DFT results

Formula & Space group & Functional & Remark & Result & experiment \\
\hline
La4CuMn3P3O4Te & P4/nmm & r²SCAN & - & maximum local magnetic moment 3.75 Bohr magnetons; magnetic polarization J 0.00 T; energy change from FM to the most stable non-FM ordering -527 meV per magnetic atom & - \\
BiMnF6 & C2/m & r2SCAN+U+rVV10 & the magnetic order is undecided & maximum local magnetic moment 3.23 Bohr magnetons; magnetic polarization J 0.47 T; energy change from FM to the most stable non-FM ordering 0.0 meV per magnetic atom & - \\
CsFe12Si16O48 & P2 & r2SCAN+U+rVV10 & - & maximum local magnetic moment 3.91 Bohr magnetons; magnetic polarization J 0.01 T; energy change from FM to the most stable non-FM ordering -38 meV per magnetic atom & - \\
CrMn2SiC & Cmcm & GGA-PBEsol & - & maximum local magnetic moment 0.83 Bohr magnetons; magnetic polarization J 0.00 T; magnitude of the spin polarisation P at the Fermi energy 0.00 %; energy change from FM to the most stable non-FM ordering -40 meV per magnetic atom & - \\
Nb2CrZnB4 & Pmmm & r²SCAN & - & maximum local magnetic moment 2.09 Bohr magnetons; magnetic polarization J 0.00 T; magnitude of the spin polarisation P at the Fermi energy 0.00 %; energy change from FM to the most stable non-FM ordering -71 meV per magnetic atom & - \\
mullite-type Bi2Fe4O9 & - & r2SCAN+U & - & maximum local magnetic moment 3.95 Bohr magnetons; magnetic polarization J 0.00 T; energy change from FM to the most stable non-FM ordering -191 meV per magnetic atom & ordered moment 3.73 μB (single crystal, for Fe, 15 K, single-crystal neutron diffraction) \\
CuPI5 & P-1 & r2SCAN+rVV10 & the magnetic order is undecided & maximum local magnetic moment 0.19 Bohr magnetons; magnetic polarization J 0.00 T; magnitude of the spin polarisation P at the Fermi energy 0.00 %; energy change from FM to the most stable non-FM ordering -1 meV per magnetic atom & - \\
Ti4CrMnAl2 & P-4m2 & r²SCAN & - & maximum local magnetic moment 3.54 Bohr magnetons; magnetic polarization J 0.07 T; magnitude of the spin polarisation P at the Fermi energy 69 % & - \\